First-principles data

PtSn2SeS5 in Cm was studied in rVV10, where its energy of formation equals -0.49 eV per atom.
Zn3MgNi6W2 in I4mm was studied in MACE-MPA-0 (machine-learned potential), where its energy of formation equals -0.14 eV per atom.
B5PAs3Sb in R3m was studied in PBEsol, where its volume equals 14.0 Å³ per atom.
Within r²SCAN+D3(BJ)-ATM, NbYO4 in I41/amd is found to have an energy of formation of -3.36 eV per atom.
Within PBEsol, Al2In3P4Sb in Imm2 (+0.8% uniaxial strain along [100]) is found to have a calculated smallest direct gap of 0.647 eV.
GaBNP in P3m1 was studied in r²SCAN (remark: without LO-TO splitting), where its top optical phonon equals 870 cm⁻¹.
Experimentally, Ba(La0.5Ta0.5)O3 (alloy) has a static permittivity of 27.1 (ceramic, at 8.7 GHz). Ba2LaTaO6 in C2/m was studied in r²SCAN, where its static permittivity equals 38.3.
In2CuAgNi2 in P3m1 was studied in LDA, where its density of states within about 0.2 eV of the Fermi level equals 0.457 states/eV per atom.
Within PET-MAD-S 1.6 (machine-learned potential), In4BAs4Sb in R3m is found to have a bulk modulus of 59 GPa.
Al2CuIr in Fm-3m was studied in PET-OMat-S (machine-learned potential), where its energy of formation equals -0.59 eV per atom.
Within PBEsol, FrCsAt2 in P4/mmm (-0.8% biaxial strain in the (001) plane) is found to have a static permittivity of 8.0.
Within BEEF-vdW, Mg4ZnS2Se3 in Imm2 is found to have an energy of formation of -1.25 eV per atom.
ordered V3Al0.5Ga0.5 in Pm-3 (on the lattice of V6AlSn) was studied in PBEsol, where its calculated band gap equals 0.00 eV.
ReAlPb in I4mm was studied in SOGGA, where its lowest optical phonon at the zone centre (negative if imaginary) equals 110.7 cm⁻¹.
Hf2Zr2O in P4/mmm was studied in BEEF-vdW, where its energy of formation equals -1.07 eV per atom.
Within HSE06, In2Zn in Cmmm (remark: doubtful: it includes the strain energy of another functional's geometry) is found to have an energy of formation of 0.10 eV per atom.
Within HSE06, Ga2MgS2Te2 in C2 is found to have an energy of formation of -0.80 eV per atom.
Within MACE-MPA-0+D3(BJ) (machine-learned potential), AlClBr2 in P1 is found to have a volume of 25.8 Å³ per atom.
Zr8Pd in I4/mmm (on the lattice of Ta8Pd) was studied in PET-MAD-S 1.6 (machine-learned potential) (remark: without LO-TO splitting), where its top optical phonon equals 243 cm⁻¹.
In experiments on InS (orthorhombic, Pnnm), the band gap is 2.11 eV (single crystal, 10 K, optical absorption). InS in R3m was studied in HSE06+D3(BJ), where its calculated band gap equals 1.70 eV.
Within PBEsol, Al2Au2S3Se in C2 (on the lattice of Ag2Al2S3Se) is found to have a mean electronic relative permittivity of 7.885 and a long-wavelength refractive index (mean over directions) of 2.808.
PtZrS4 in Cm was studied in HSE06+D3(BJ) (remark: doubtful), where its calculated smallest direct gap equals 0.624 eV.
AlSiCN in P3m1 (+1.2% biaxial strain in the (0001) plane) was studied in LDA (remark: without LO-TO splitting), where its top optical phonon equals 779 cm⁻¹.
Within PET-MAD-S 1.6 (machine-learned potential), Pt2Ti in Immm is found to have a volume of 15.3 Å³ per atom.
ordered InP0.4As0.6 in I-4m2 was studied in r²SCAN-L (remark: doubtful: the gap is so narrow that the bands may be inverted), where its mean electron mass equals 0.02 electron masses.
Within MACE-MPA-0 (machine-learned potential), ZnZrY2 in P4mm is found to have a shear modulus (Hill average) of 28.07 GPa, a Young's modulus (Hill average) of 71.25 GPa, an elastic constant C11 of 88.31 GPa, an elastic constant C12 of 29.89 GPa, an elastic constant C13 of 39.73 GPa and an elastic constant C33 of 68.92 GPa.
Within r²SCAN, K2NiF4-type ZnRb2F4 in I4/mmm (remark: without LO-TO splitting) is found to have a top optical phonon of 371 cm⁻¹.
Within optPBE-vdW, ZrTe3 in P21/m is found to have an energy of formation of -0.71 eV per atom.
Cr3Ge in Pm-3m was studied in HSE06 (remark: without LO-TO splitting), where its top optical phonon equals 306 cm⁻¹.
Within PET-OMat-S (machine-learned potential), Sr3Ba3Se2Te4 in C2 is found to have a volume of 39.1 Å³ per atom.
anti-ThCr2Si2-type BiLa2O2 (-1.6% biaxial strain in the (001) plane) was studied in HSE06, where its calculated band gap equals 0.00 eV.
MgCs2H4 in I4/mmm was studied in PBEsol, where its energy of formation equals -0.30 eV per atom.